Calculations on a two-dimensional structure of SnSb2Te4 with r2SCAN yield a theoretical smallest direct gap of 0.831 eV. With r2SCAN, we obtain for Ti3Ge [Pm-3n] a density of 5.618 g/cm³, a mean distance to the nearest neighbour of 2.593 Å, a lattice constant a of 5.037 Å and a mean distance from the Ti site to its 14 nearest neighbours of 2.927 Å. Calculations on Ti3CuAl2 [P2/m] with PBEsol yield a volume of 15.1 Å³/atom. Calculations on Al4P3Sb [R3m] (-1% strain applied along the [0001] axis) with PET-MAD-S 1.6+D3(BJ) (machine-learned potential) yield an energy relative to the unstrained cell of 1.005 meV/atom and a uniaxial stress, positive in tension of -1.392 GPa. With HSE06@PBE, we obtain for TlI-type silver chloride a theoretical band gap of 1.81 eV. Experimentally, AgCl (Fm-3m) has a band gap of 3.2 eV (298 K). Calculations on rhombohedral lanthanum oxyfluoride with PBEsol (remark: without LO-TO splitting) yield a highest zone-center phonon frequency of 454 cm-1. With rigid-ion Morse (force field), we obtain for Sc2SnO5 [Cmcm] a bulk modulus of 168 GPa. With PBEsol, we obtain for a two-dimensional structure of copper(II) fluoride a largest spin moment on one atom of 0.693 μB. With PBE+U, we obtain for Li3VP2O8 [C2/m] a lattice constant a of 8.204 Å, a lattice constant b of 5.478 Å, a lattice constant c of 6.243 Å and a β of the conventional cell of 90.30 °. Calculations on wurtzite mercury selenide [P63mc] with PBEsol (remark: without LO-TO splitting) yield a highest zone-center phonon frequency of 176 cm-1. In experiments on HgSe (F-43m), the highest zone-centre phonon is 133 cm⁻¹ (90 K, Raman scattering). With PBE+D4+U, we obtain for CuBiO2 [P4mm] a density of states within about 0.2 eV of the Fermi level of 0.150 states/eV per atom and a mean Fermi velocity of 4.926 10⁵ m/s. Calculations on Zr7P4O8 [P-1] with PBEsol yield a formation energy of -2.40 eV/atom. Calculations on MnZn2Ta2O8 [C2/c] with PBE+U yield a volume of 12.0 Å³/atom. Experimentally, MnZn2Ta2O8 (C2/c) has a volume of 11.48 Å³/atom (diffraction). With r2SCAN, we obtain for WRuN [P4/nmm] (-2.4% strain applied along the [100] axis) a lattice constant c of 8.801 Å, a density of 14.52 g/cm³, a mean distance to the nearest neighbour of 2.292 Å, a shortest distance from N to its first shell of neighbours of 2.104 Å, a longest distance from N to its first shell of neighbours of 2.233 Å and a mean transverse strain of 0.758 %. Calculations on InGaSe2 [R3m] (pressure: 4 GPa) with HSE06 yield a theoretical band gap of 1.29 eV. Calculations on WMoS4 [P-6m2] with B3LYP yield a theoretical smallest direct gap of 2.554 eV. Experiment gives WMoS4 (alloy, P63/mmc) a smallest direct gap of 1.92 eV (80 K, reflectance). With PBE, we obtain for wurtzite indium antimonide (pressure: 0.5 GPa) a lowest optical phonon at the zone centre (negative if imaginary) of 24.40 cm⁻¹. With r2SCAN, we obtain for a two-dimensional structure of tungsten ditelluride (uniaxial strain ε_yy = -1.6%, y in-plane and ⊥ shortest lattice vector) an ionization energy of 4.78 eV. With PBE, we obtain for FeGeSi [Ima2] ([001], [100] shear strain component = +5.4%) a mean distance to the nearest neighbour of 2.426 Å, a shortest distance from Ge to its first shell of neighbours of 2.464 Å and a longest distance from Ge to its first shell of neighbours of 2.583 Å. With PBE0@PBE, we obtain for BeZnSeTe [P3m1] (ε_biax = +1.5% in the (0001) plane) a theoretical band gap of 2.68 eV. With SCAN, we obtain for TiNiSi4 [P2/c] a volume of 13.2 Å³/atom. With AM05, we obtain for silver antimony selenide [P3m1] a formation energy of 0.01 eV/atom. As measured, AgSbSe2 (Fm-3m) has a formation enthalpy of -91 kJ/mol (298 K, EMF). Calculations on PbSnTe2 [R-3m] with r2SCAN yield a theoretical band gap of 0.65 eV. Calculations on NaCl-type tin monosulfide (ε_biax = -1% in the (001) plane) with PBEsol yield an energy relative to the unstrained cell of 2.893 meV/atom and a mean in-plane stress, positive in tension of -1.792 GPa. Calculations on NaMnBi [P4/nmm] (ε_biax = +1.5% in the (110) plane) with LDA (remark: doubtful: the result may have an error that comes from the set-up or the analysis) yield a mean electron effective mass of 1.25 m_e. Calculations on Mo3CrN4 [C2/m] with HSEsol yield a largest spin moment on one atom of 2.231 μB. With PBE, we obtain for Sr2CaZr2O7 [I4mm] a theoretical band gap of 3.14 eV. Calculations on Zr6NiTe2 [P-62m] (+3.6% biaxial strain in the (0001) plane) with LDA yield a density of states within about 0.2 eV of the Fermi level of 0.740 states/eV per atom. Calculations on aluminum nitride (ε_biax = -0.5% in the (0001) plane) with MACE-MPA-0 (machine-learned potential) yield an energy relative to the unstrained cell of 0.720 meV/atom and a mean in-plane stress, positive in tension of -2.192 GPa. With PET-MAD-S 1.6+D3(BJ) (machine-learned potential), we obtain for AgInSeS [I212121] (ε_biax = -1% in the (010) plane) a volume of 25.5 Å³/atom. Calculations on Ni2SSe [P-4m2] with HSE06 yield a theoretical band gap of 0.00 eV. With PBEsol, we obtain for AgScF4 [P4/mmm] a lattice constant a of 3.942 Å, a lattice constant c of 6.518 Å, a density of 3.751 g/cm³, a mean distance to the nearest neighbour of 2.161 Å, a shortest distance from F to its first shell of neighbours of 1.971 Å and a longest distance from F to its first shell of neighbours of 1.997 Å.